crystal & symmetry & system & functional & remark & result & experiment \\
\hline
ordered WSe$_{1.25}$Te$_{0.75}$ & P3m1, #156 & (0001) in-plane biaxial strain of -1.5% & PBE+D3(BJ) & - & unit-cell parameter a 3.310 angstrom; lattice parameter c 26.46 angstrom; density 10.01 g/cc; ⟨d$_{NN}$⟩ 2.579 angstrom; shortest Se nearest-neighbour distance 2.533 angstrom; largest Se–ligand distance in the first coordination shell 2.542 angstrom & - \\
WMo2 & P-3m1 & -0.5% biaxial strain in the (0001) plane & GGA-PBEsol & without LO-TO splitting & ω$_{max}$(Γ) 245 cm-1 & - \\
B20 CoSi & P213 & - & PET-OMat-S (machine-learned potential) & - & softest optical mode frequency at q = 0 (negative if unstable) 180.2 cm-1 & - \\
thallium(I) hexafluorosilicate & Fm$\bar{3}$m, #225 & (111) in-plane biaxial strain of -1% & HSE06@PBE & - & calculated lowest direct band-gap energy E$_{dir}$ 6.016 eV & - \\
chromium mononitride & P6$_3$/mmc, #194 & - & PET-OMAD-S (machine-learned potential) & - & volume per atom 7.8 Å^3/atom & CrN (Fm-3m): volume = 8.92 Å³/atom (diffraction) \\
WPI & P$\bar{6}$m2, #187 & P = 8 GPa & PBE+D3(BJ) & - & volume per atom 18.1 Å^3/atom & - \\
SrCaIrO4 & I4mm & - & RPBE & - & DOS near E$_F$ (about ±0.2 eV) 0.503 states/eV per atom; near-E$_F$ spin polarization -13.32 %; largest atomic spin magnetic moment 0.207 Bohr magnetons & - \\
Pd2GeIn & C222 & at 7.5 GPa & PET-MAD-S 1.6 (machine-learned potential) & - & volume per atom 16.3 Å^3/atom & - \\